DFT results

O3SeSr (space group P2_1/m, monoclinic) | r2SCAN+rVV10 | atomic volume 15.0 Å3/atom; vs experiment: volume = 15.29 Å³/atom (295 K, diffraction)
Ge3Hf3N8 (space group P-6, hexagonal) | PBEsol | atomic volume 14.5 Å3/atom
trigonal Se (space group P3221), -1.2% biaxial strain in the (10-10) plane | PET-OMat-S+D3(BJ) (machine-learned potential) | atomic volume 25.1 Å3/atom; vs experiment: unstrained Se (P3221): volume = 27.10 Å³/atom (diffraction)
Fe2CoAg (space group Pmmm) | EAM (force field) (remark: without LO-TO splitting) | highest optical phonon frequency at Γ 248 cm^-1
Mn2TeSe (space group P3m1), spins ferromagnetic | TPSS | max. atomic spin moment m_s 4.410 μB
AgSeVO5 (space group Pbcm), +1.5% biaxial strain in the (100) plane, other dimensions held | PBEsol | mean nearest-neighbour (NN) spacing 1.783 Å | d_min(V–first shell) 1.618 Å | longest V–neighbour distance in the first coordination sphere 2.017 Å
AsAuCa (space group P6_3/mmc, hexagonal) | PBE | elastic constant C44 23.16 GPa
LiMn2O3 (space group C2/c, monoclinic), under biaxial strain of +2% in the (100) plane | PBEsol (remark: not the ground state) | density of states N(E) averaged over approximately E_F ± 0.4 eV 0.376 states/eV per atom | spin polarisation near the Fermi level -5.24 % | max. atomic spin moment m_s 3.587 μB | total energy per atom referenced to zero strain 6.882 meV per atom | average of the two in-plane principal stresses (tension taken as positive) 5.471 GPa
In2NiO6Sn (space group P-6m2, hexagonal) | PBEsol | atomic volume 12.3 Å3/atom
In3AlGa2P3As3 (space group P31c) | r²SCAN | electron effective mass 0.10 mₑ
S2Zr (space group P2_1/c, monoclinic), under biaxial strain of -0.8% in the (010) plane | PBEsol | longest S–neighbour distance in the first coordination sphere 2.647 Å | relative change in the (010) interplanar spacing 0.621 %
CHfNV (space group P4/mmm, tetragonal), under biaxial strain of -1% in the (001) plane | PBE | a-axis lattice constant 3.125 Å | lattice parameter c 4.331 Å | mass density 10.03 g/cc | mean nearest-neighbour (NN) spacing 2.166 Å | d_min(C–first shell) 2.166 Å | longest C–neighbour distance in the first coordination sphere 2.210 Å